Calculated properties

We ran LAK on orthorhombic BaPbZr₂O₆ (Pmm2) (+0.8% uniaxial strain along [001]) and found that its calculated band gap is 4.10 eV. When monoclinic VPtS₂Se₂ (P2/m) is calculated with LDA, the magnetic moment per atom is 0.19 μ_B/atom. We ran GFN1-xTB (tight binding) on InAlP2 (P3m1) (-2% biaxial strain in the (11-20) plane) and found that its mean atomic volume is 23.3 Å³ per atom. We ran PBE on tetragonal HfGeO₄ (P-4m2) and found that its mean atomic volume is 10.8 Å³ per atom. Measurements on HfGeO4 (I41/a) find a volume of 10.34 Å³/atom (diffraction). We ran HSE06@PBE on cubic Tl₂TeCl₆ (Fm-3m) and found that its calculated band gap is 3.03 eV. We ran PBE+U on monoclinic GdAsO₃ (P2₁/c) and found that its lattice parameter along the a axis is 4.540 angstrom, its cell parameter along the b axis is 11.46 angstrom, its c is 6.649 angstrom and its β (conventional cell) is 121.1 deg. We ran SevenNet-l3i5 (machine-learned potential) on tetragonal In₂SbBi (P-4m2) and found that its mean atomic volume is 38.4 Å³ per atom. When AgCuAl2 (Pmm2) is calculated with PET-MAD-S 1.6 (machine-learned potential) (remark: without LO-TO splitting), the maximum zone-center phonon frequency (no LO-TO splitting) is 320 cm⁻¹. When tetragonal CdSbGaS₄ (I-4) is calculated with PET-OMAD-S (machine-learned potential), the enthalpy of formation is -0.38 eV atom⁻¹. When trigonal Cu₄S₃Se (P3m1) is calculated with PET-OMAD-S (machine-learned potential), the stiffness matrix element C44 is 14.92 GPa. We ran PET-OMAD-S+D3(BJ) (machine-learned potential) on trigonal Ga₃AlSb₄ (P3m1) and found that its stiffness matrix element C44 is 22.59 GPa, its ν_VRH is 0.287, its empirically estimated Vickers hardness is 4.026 GPa, its polycrystalline longitudinal sound velocity is 4.054 km s⁻¹, its transverse elastic wave velocity in the polycrystal is 2.216 km s⁻¹ and its Debye temperature from elastic constants is 243.3 K. We ran PBE+D3(BJ) on orthorhombic Ga₂AlSb₃ (Imm2) (at 1.5 GPa) and found that its mean atomic volume is 28.5 Å³ per atom.